Simulation summary

HfZrO4 (HZO) [Cmmm, no. 65]
functional: r²SCAN-L
calculated lowest direct bandgap: 3.782 eV

InAl4AsSb4 [R3m], +0.75% uniaxial strain along [11-20]
functional: HSE03
calculated lowest direct bandgap: 0.348 eV

Zn3Cd2SSe4 [R3m, no. 160], -4.5% (11-20) biaxial strain
functional: HISS
calculated lowest direct bandgap: 2.295 eV
strain energy E_s: 34.53 meV per atom
direction-averaged in-plane stress σ_ip (positive for tension): -5.018 GPa

Al3P2As [P3m1], at 3 GPa
functional: HSE06 hybrid DFT
calculated lowest direct bandgap: 3.293 eV

Cs2S (caesium sulfide) [Fm-3m, no. 225]
functional: CAM-B3LYP
calculated lowest direct bandgap: 6.044 eV

FeGa3 (iron trigallide) [P42/mnm, no. 136]
functional: HSE06 hybrid DFT
calculated lowest direct bandgap: 1.581 eV

Cd4S3Se [I4/mmm]
functional: HISS
calculated lowest direct bandgap: 2.229 eV

rutile SnO2 [P42/mnm], +4.5% shear strain between [100] and [001]
functional: HSE06 hybrid DFT
calculated lowest direct bandgap: 2.776 eV
experiment: unstrained SnO2 (P42/mnm): optical gap = 3.63 eV (powder, diffuse reflectance)

RbKZnSn [P21/m], +3.6% biaxial strain in the (001) plane, other dimensions held
functional: MGGAC
remark: doubtful: the k-points may have missed a band edge, or a crossing of bands
calculated lowest direct bandgap: 0.930 eV

BiCd2SbO6 [R-3, no. 148], in the unit cell of Zn2BiSbO6
functional: r²SCAN+D3(BJ)
calculated lowest direct bandgap: 2.809 eV

zinc silicate phase II, under 3 GPa pressure
functional: DD-r²SCANH
calculated lowest direct bandgap: 6.601 eV
experiment: Zn2SiO4 (willemite, R-3) at ambient pressure: band gap = 5.4 eV

β-tungsten(VI) oxide [Pbcn, no. 60], under uniaxial strain of +1% in the [100] direction, other dimensions fixed
functional: HSE06 hybrid DFT
calculated lowest direct bandgap: 2.806 eV
strain energy E_s: 0.434 meV per atom
σ (uniaxial, tension positive): 1.486 GPa
experiment: unstrained WO3 (P21/c): smallest direct gap = 3.5 eV (direct optical gap, photoelectrochemical)

H (hydrogen) [Pa-3, no. 205], under 3 GPa pressure
functional: GW (G₀W₀@r²SCAN)
calculated lowest direct bandgap: 14.90 eV
experiment: H2 (solid, P63/mmc) at ambient pressure: optical gap = 11.1 eV (solid hydrogen, absorption edge, approximate)

cinnabar-type mercury selenide [P3221, no. 154]
functional: HSE06+D3(BJ)
calculated lowest direct bandgap: 1.335 eV
experiment: HgSe (F-43m): band gap = 0.0 eV (zero-gap material)

CdSiF6 [R-3, no. 148], -2% (10-10) biaxial strain
functional: HSE06 hybrid DFT
calculated lowest direct bandgap: 7.698 eV
strain energy E_s: 2.021 meV per atom
direction-averaged in-plane stress σ_ip (positive for tension): -1.226 GPa

Al4PAs2Sb [P-42m, no. 111], under uniaxial strain of +2.4% in the [110] direction, other dimensions fixed
functional: HSE06 hybrid DFT
calculated lowest direct bandgap: 1.235 eV

Cu2LiAgBr4 [I222, no. 23], in the unit cell of KLiCu2Br4
functional: DFT-LDA
calculated lowest direct bandgap: 1.252 eV

GeBi4Te7 [P-3m1, no. 164]
functional: B3PW91
calculated lowest direct bandgap: 1.354 eV
experiment: band gap = 0.22 eV (0 K, intrinsic conductivity against temperature)

RbCsH2S2 [Pm, no. 6], -0.75% (100) biaxial strain
functional: HSE06 hybrid DFT
calculated lowest direct bandgap: 4.155 eV

AlInB2P4 [Pmm2, no. 25]
functional: r²SCANh
calculated lowest direct bandgap: 1.236 eV

InAuSe2 [R-3m, no. 166]
functional: rSCAN
calculated lowest direct bandgap: 0.562 eV

LuSbO4 [I41/a, no. 88], in the unit cell of LaSbO4
functional: HSE06 hybrid DFT
calculated lowest direct bandgap: 3.632 eV

PbGe2Si3N8 [R-3m, no. 166]
functional: HSE06 hybrid DFT
calculated lowest direct bandgap: 2.192 eV

Cd3MgS4 [P-43m, no. 215], under biaxial strain of -2.4% in the (001) plane, other dimensions fixed
functional: HSE06 hybrid DFT
calculated lowest direct bandgap: 2.772 eV
strain energy E_s: 11.78 meV per atom
direction-averaged in-plane stress σ_ip (positive for tension): -3.336 GPa

HfSnO4 [Pmn21, no. 31]
functional: r2SCAN meta-GGA
calculated lowest direct bandgap: 3.061 eV

GaMg2PN4 [Pmn21, no. 31]
functional: AK13
calculated lowest direct bandgap: 3.650 eV

Ga2B4As3Sb3 [P3m1, no. 156], +2% (0001) biaxial strain
functional: M08-SO
calculated lowest direct bandgap: 2.867 eV

YCd2PO6 [R-3, no. 148]
functional: M05-2X
calculated lowest direct bandgap: 7.154 eV

SnCa2Se2S [Imm2, no. 44]
functional: HSE06 hybrid DFT
calculated lowest direct bandgap: 1.815 eV

Al2SSe2 [Imm2, no. 44]
functional: r²SCANh
calculated lowest direct bandgap: 3.271 eV

Cd3GeI8 [R-3m]
functional: rVV10
calculated lowest direct bandgap: 1.856 eV

Ca3SiO [Imma, no. 74], in the unit cell of Sr3SiO
functional: HSE06 hybrid DFT
calculated lowest direct bandgap: 0.897 eV
experiment: unstrained Ca3SiO (Imma): band gap = 0.87 eV (powder, diffuse reflectance)